| formula | symmetry | system | expt. | functional | calculated band gap [eV] |
|---|---|---|---|---|---|
| ordered In0.5Al0.5P | P-4m2, #115 | biaxially strained by -0.5% in the (001) plane | In0.5Al0.5P (alloy, F-43m): smallest direct gap = 2.69 eV (film, 5 K) | B3PW91 | 2.8 |